DFT results

According to PET-OMat-S (machine-learned potential), SnPb3STeSe2 (space group Pmm2, no. 25) (uniaxial strain ∥ [100]: +2%) (remark: without LO-TO splitting) has a highest zone-center phonon frequency of 176 cm-1.
According to PET-MAD-S 1.6 (machine-learned potential), LiHfIrGe (space group F-43m) (remark: without LO-TO splitting) has a highest zone-center phonon frequency of 362 cm-1.
According to LDA, GaBP2 (space group P-4m2, no. 115) (remark: without LO-TO splitting) has a highest zone-center phonon frequency of 688 cm-1.
At the r2SCAN level, Zn4Sb2IBr (space group I-4) (on the lattice of Zn4As2IBr) (remark: without LO-TO splitting) shows a highest zone-center phonon frequency of 267 cm-1.
At the MACE-MPA-0 (machine-learned potential) level, ZrCoZn (space group Cmcm, no. 63) (uniaxial strain ∥ [001]: +0.8%) (remark: without LO-TO splitting) shows a highest zone-center phonon frequency of 226 cm-1.
According to PBEsol, Hg2Al (space group Cmmm, no. 65) (remark: without LO-TO splitting) has a highest zone-center phonon frequency of 168 cm-1.
At the PBEsol level, Pb2Fe2OS2F2 (space group I4/mmm, no. 139) (remark: without LO-TO splitting) shows a highest zone-center phonon frequency of 541 cm-1.
At the PBEsol level, In4BNP4 (space group R3m, no. 160) (remark: without LO-TO splitting) shows a highest zone-center phonon frequency of 702 cm-1.
At the r2SCAN level, perovskite KTaO3 (applied [001]–[110] shear of +1.8%) (remark: without LO-TO splitting) shows a highest zone-center phonon frequency of 539 cm-1. Measurements on unstrained KTaO3 (Pm-3m) find a highest zone-centre phonon of 543 cm⁻¹ (powder, 300 K, infrared reflectivity).
At the r2SCAN level, CsAu (space group Fm-3m, no. 225) (remark: without LO-TO splitting) shows a highest zone-center phonon frequency of 55 cm-1.
According to PBEsol, La3AlS (space group Pm-3m, no. 221) (remark: without LO-TO splitting) has a highest zone-center phonon frequency of 372 cm-1.
According to PBEsol, GaAl2P3 (space group P3m1) (remark: without LO-TO splitting) has a highest zone-center phonon frequency of 441 cm-1.
At the rVV10 level, ZrTi2S3Se3 (space group P3m1) (remark: without LO-TO splitting) shows a highest zone-center phonon frequency of 334 cm-1.
According to PET-OMat-S (machine-learned potential), Sn5GeSi3C (space group Cm, no. 8) (biaxial ε∥ = -3%, (001) plane) (remark: without LO-TO splitting) has a highest zone-center phonon frequency of 530 cm-1.
According to EAM (force field), Ta3Ni (space group P4/mmm, no. 123) (remark: without LO-TO splitting) has a highest zone-center phonon frequency of 200 cm-1.
At the PBEsol level, BaSb2O6 (space group P4/mmm) (+2% biaxial strain in the (001) plane, other dimensions held) (remark: without LO-TO splitting) shows a highest zone-center phonon frequency of 813 cm-1.
At the vdW-DF-cx level, rutile VO2 (space group P42/mnm) (remark: without LO-TO splitting) shows a highest zone-center phonon frequency of 699 cm-1. Experimentally, VO2 (low-temperature phase, P21/c) has a highest zone-centre phonon of 710 cm⁻¹ (infrared-active, E perpendicular to a_m, infrared spectroscopy).
According to PBEsol, KCuTe (space group P-6m2, no. 187) (remark: without LO-TO splitting) has a highest zone-center phonon frequency of 188 cm-1.
According to PET-OMAD-S (machine-learned potential), cubic SrSi2 (remark: without LO-TO splitting) has a highest zone-center phonon frequency of 419 cm-1.
At the HSE06 level, β1-Cu3Al (space group Fm-3m) (remark: without LO-TO splitting) shows a highest zone-center phonon frequency of 281 cm-1.
According to HSE06, PbTe (space group P63/mmc, no. 194) (uniaxial strain ∥ [11-20]: -1.6%) (remark: without LO-TO splitting) has a highest zone-center phonon frequency of 109 cm-1. Experimentally, unstrained PbTe (rocksalt, Fm-3m) has a highest zone-centre phonon of 25.81 cm⁻¹ (single crystal, 100 K, inelastic neutron scattering).
At the PET-OMAD-S (machine-learned potential) level, In2O3 (space group C2/m, no. 12) (uniaxial strain ∥ [100]: +3%) (remark: without LO-TO splitting) shows a highest zone-center phonon frequency of 600 cm-1. Measurements on unstrained In2O3 (cubic bixbyite, Ia-3) find a highest zone-centre phonon of 636.2 cm⁻¹ (single crystal, 10 K, Raman spectroscopy).
According to SevenNet-0+D3(BJ) (machine-learned potential), BeHg3S2Se2 (space group Fmm2, no. 42) (biaxial ε∥ = -2%, (001) plane) (remark: without LO-TO splitting) has a highest zone-center phonon frequency of 498 cm-1.
At the CHGNet 0.3.0 (machine-learned potential) level, Pd4InGaAl4 (space group C2/m, no. 12) (uniaxial strain ∥ [001]: -1%) (remark: doubtful: it relaxed to a cell whose proportions differ from the given one's by over 8%; without LO-TO splitting) shows a highest zone-center phonon frequency of 240 cm-1.
According to r2SCAN, Nb2Mn (space group I4/mcm) (remark: without LO-TO splitting) has a highest zone-center phonon frequency of 288 cm-1.
At the PET-OMat-S+D3(BJ) (machine-learned potential) level, CaZnGeS4 (space group I-4, no. 82) (remark: without LO-TO splitting) shows a highest zone-center phonon frequency of 397 cm-1.
At the PBEsol level, SrMg4Sc (space group F-43m) (+2.4% uniaxial strain along [110], other dimensions held) (remark: without LO-TO splitting) shows a highest zone-center phonon frequency of 313 cm-1.
According to HSE06, Sc3Pd2Ru (space group P4/mmm) (remark: without LO-TO splitting) has a highest zone-center phonon frequency of 326 cm-1.
According to HSE06, WMoO6 (space group R3m, no. 160) (remark: without LO-TO splitting) has a highest zone-center phonon frequency of 1092 cm-1.
At the r2SCAN level, CsCaInBr2Cl4 (space group C2, no. 5) (remark: without LO-TO splitting) shows a highest zone-center phonon frequency of 260 cm-1.
At the vdW-DF2 level, B2 IrAl (remark: without LO-TO splitting) shows a highest zone-center phonon frequency of 243 cm-1.
According to r2SCAN, CsMgAgTe2 (space group Cmme, no. 67) (remark: without LO-TO splitting) has a highest zone-center phonon frequency of 290 cm-1.